Calculated properties

compound, space group, case, method, remark, result, experiment
orthorhombic hafnium zirconium oxide Hf₃ZrO₈, Amm2, "La atom occupying a Hf lattice site (site 2 of 2), 1 in 6", HSEsol, -, computed largest energy gap near the Fermi level 4.270 eV; computed electronic gap between occupied and empty levels 1.155 eV; total spin magnetic moment of the cell 1 Bohr magnetons; maximum spin magnetic moment on a single atom 0.520 Bohr magnetons, -
hexagonal MoP(112̄0) slab, -, 9.6 Å film, rev-vdW-DF2, -, computed E_gap 0.00 eV, "bulk MoP (P-6m2): band gap = 0 eV (a metal, no gap)"
1T-NbSe2, P-3m1, -, PBE+D3(BJ), -, V/N 20.7 A^3/atom, NbSe2 (P-6m2): volume = 21.56 Å³/atom (diffraction)
rhombohedral intermetallic W₄Re(0001) slab, R3̄m, 9.1 Å film, DFT-PBEsol, -, E_vac − EF 4.11 eV, -
zinc-blende HgSe, F-43m, "(110) surface, 13.0 Å film", DFT (LDA), doubtful: it includes the strain energy of another functional's geometry, surface energy per unit area 0.31 J/m^2, -
VNbN2, P3m1, "(11-20) surface, 4.7 Å film", DFT-PBE, -, surface energy per unit area 1.26 J/m^2, -
SiC, R-3m, "(11-20) surface, 13.9 Å film", DFT-PBE, -, mean NN distance 1.720 Å; slab thickness between the outermost nuclei 12.57 Å; closest atom–atom distance 1.357 Å, -
trigonal Ga₃PAsSb(112̄0) slab, P3m1, 8.1 Å film, DFT (LDA), doubtful: it includes the strain energy of another functional's geometry, surface energy per unit area 0.69 J/m^2, -